{"compound": "tetragonal Al3 Ge2", "space_group": "No. 127", "method": "optB88-vdW", "remark": "doubtful", "N(E) within ~0.2 eV of E_F [states/eV per atom]": 0.431}
{"compound": "PbTi2SnO6", "space_group": "P4/mmm", "method": "TPSS", "remark": "doubtful", "conduction-band effective mass [mₑ]": 0.66}
{"compound": "wurtzite GaN", "space_group": "P63mc", "system": "-1% uniaxial strain along [0001]", "method": "PBEsol", "remark": "doubtful", "uniaxial tensile stress (negative in compression) [GPa]": -3.306}
{"compound": "zinc-blende GaAs", "space_group": "F-43m", "system": "+0.75% biaxial strain in the (110) plane", "method": "PBE", "mean atomic volume [Å3/atom]": 24.0, "experiment": "unstrained GaAs (F-43m): volume = 22.59 Å³/atom (diffraction)"}
{"compound": "Li5Mn3P4O16", "space_group": "Pm", "method": "PBE+U", "magnetic moment [μB/atom]": 0.50}
{"compound": "trigonal H1 Si3", "space_group": "No. 164", "system": "+2% biaxial strain in the (0001) plane, other dimensions held", "method": "rev-vdW-DF2", "mean NN distance [Å]": 1.945, "minimum first-shell distance around Si [Å]": 1.506, "distance from silicon to the furthest atom in its first coordination sphere [Å]": 2.399}
{"compound": "trigonal Hf2 S6 Zr1", "space_group": "No. 164", "system": "+1.5% uniaxial strain along [1-100]", "method": "GW (G₀W₀@PBEsol)", "calculated E_g [eV]": 1.57}
{"compound": "cubic Mn1 Os1 V1 Zr1", "space_group": "No. 216", "method": "r2SCAN", "heat of formation [eV/atom]": -0.19}
{"compound": "In3GaP4", "space_group": "P-43m", "system": "-3% uniaxial strain along [111]", "method": "RPBE", "calculated E_g [eV]": 0.91, "experiment": "In0.75Ga0.25P (P63mc): band gap = 1.6 eV (nanostructure, 10 K, photoluminescence assigned to band-to-band emission)"}
{"compound": "tetragonal Ga1 N2 Y1", "space_group": "No. 141", "method": "MACE-MPA-0+D3(BJ) (machine-learned potential)", "lowest zone-center optical phonon frequency (negative if imaginary) [cm-1]": -236.2}
{"compound": "cubic Pt1 Ru3", "space_group": "No. 221", "method": "PBE", "N(E) within ~0.2 eV of E_F [states/eV per atom]": 1.074, "average electron speed at the Fermi level [10⁵ m/s]": 5.762, "G_H [GPa]": 183.2, "VRH-averaged elastic modulus E [GPa]": 456.9, "elastic tensor component C11 [GPa]": 482.0, "elastic tensor component C12 [GPa]": 210.9}
{"compound": "trigonal Ga1 In1 N2", "space_group": "No. 156", "system": "+2% biaxial strain in the (0001) plane", "method": "PET-OMat-S (machine-learned potential)", "lowest zone-center optical phonon frequency (negative if imaginary) [cm-1]": 112.0}
{"compound": "trigonal Ag2 In1 Sn1", "space_group": "No. 156", "system": "-1.6% biaxial strain in the (0001) plane", "method": "PET-MAD-S 1.6 (machine-learned potential)", "mean atomic volume [Å3/atom]": 21.4}
{"compound": "CaZn5", "space_group": "F-43m", "method": "PBE+D4", "mean atomic volume [Å3/atom]": 17.4}
{"compound": "tetragonal Ag1 La1 Pb5", "space_group": "No. 123", "system": "+1.5% biaxial strain in the (001) plane", "method": "r2SCAN", "N(E) within ~0.2 eV of E_F [states/eV per atom]": 0.414}
{"compound": "orthorhombic Cd2 Te3 Zn1", "space_group": "No. 44", "system": "-3% biaxial strain in the (010) plane, other dimensions held", "method": "PW91", "conduction-band effective mass [mₑ]": 0.08}
{"compound": "antiperovskite Ca3SnO", "space_group": "Pm-3m", "method": "PBEsol", "mean atomic volume [Å3/atom]": 21.8, "experiment": "volume = 22.59 Å³/atom (diffraction)"}
{"compound": "monoclinic C2 Ge8 Si1 Sn1", "space_group": "No. 8", "system": "+1.6% biaxial strain in the (010) plane, other dimensions held", "method": "PBE+D3(BJ)", "N(E) within ~0.4 eV of E_F [states/eV per atom]": 0.105}
{"compound": "cubic As4 Ga1 In3", "space_group": "No. 215", "method": "PET-OMAD-S (machine-learned potential)", "heat of formation [eV/atom]": -0.21}
{"compound": "tetragonal Hf1 O6 Sr2 Zr1", "space_group": "No. 124", "method": "LDA", "ΔE relative to the I4/m configuration [meV/atom]": 0.389}
{"compound": "α-PbO", "space_group": "No. 129", "system": "+2.25% biaxial strain in the (001) plane, other dimensions held", "method": "rev-vdW-DF2", "mean NN distance [Å]": 2.364, "minimum first-shell distance around Pb [Å]": 2.364, "distance from lead to the furthest atom in its first coordination sphere [Å]": 2.364}
{"compound": "TaNbN2", "space_group": "P3m1", "method": "PET-MAD-S 1.6 (machine-learned potential)", "elastic tensor component C44 [GPa]": 43.76, "Poisson's ratio ν_H in the Hill approximation": 0.380, "longitudinal wave velocity of the polycrystalline aggregate [km s⁻¹]": 5.775, "aggregate shear-wave velocity V_S [km s⁻¹]": 2.539, "elastic Debye temperature θ_D [K]": 363.4}
{"compound": "trigonal Al1 B3 N3 P1", "space_group": "No. 156", "method": "PBE+D3(BJ)", "conduction-band effective mass [mₑ]": 0.70}
{"compound": "BaPbHf2O6", "space_group": "Pmm2", "method": "PBEsol", "unit-cell parameter a [Å]": 4.134, "unit cell dimension b [Å]": 8.258, "c [Å]": 4.148, "volumetric mass density [g/cm³]": 9.354, "mean NN distance [Å]": 2.177}
{"compound": "tetragonal Hf1 N2 Ti1", "space_group": "No. 123", "method": "vdW-DF-cx", "lowest zone-center optical phonon frequency (negative if imaginary) [cm-1]": 200.0}
{"compound": "rhombohedral Li2 Nb1 O6 Ta1", "space_group": "No. 146", "method": "MACE-MPA-0+D3(BJ) (machine-learned potential)", "mean atomic volume [Å3/atom]": 10.7}
{"compound": "Ga2Al2SiO8", "space_group": "Cm", "method": "r2SCAN", "unit-cell parameter a [Å]": 12.06, "unit cell dimension b [Å]": 2.901, "c [Å]": 9.188, "volumetric mass density [g/cm³]": 4.459, "mean NN distance [Å]": 1.793, "conventional unit cell angle β [°]": 126.0}
{"compound": "MgNiTe2", "space_group": "P-4m2", "method": "PBE", "total density of states (TDOS) at E_F [states/eV per atom]": 0.756, "average electron speed at the Fermi level [10⁵ m/s]": 4.062}
{"compound": "rhombohedral Al3 Ga1 O6", "space_group": "No. 146", "method": "GW (G₀W₀@PBE)", "calculated lowest direct band-gap energy E_dir [eV]": 7.403, "experiment": "Al3 Ga1 O6 (alloy, R-3c): band gap = 7.88 eV (film, XPS energy-loss onset)"}
{"compound": "hexagonal Ba1 Fe1 O3", "space_group": "No. 194", "system": "+2.25% shear strain between [1-100] and [11-20]", "method": "PBEsol", "magnetic moment [μB/atom]": 0.40, "experiment": "unstrained Ba1 Fe1 O3 (cubic perovskite, Pm-3m): saturation moment per atom = 0.7 μB (powder, in a saturating field, magnetisation)"}
{"compound": "monoclinic Mo2 Si10 W3", "space_group": "No. 12", "system": "+1% uniaxial strain along [001], other dimensions held", "method": "PBEsol", "N(E) within ~0.4 eV of E_F [states/eV per atom]": 0.127, "strain energy per atom [meV/atom]": 1.820, "uniaxial tensile stress (negative in compression) [GPa]": 4.541}
{"compound": "α-BeCl2", "space_group": "No. 72", "method": "r²SCAN+D3(BJ)", "calculated E_g [eV]": 7.08}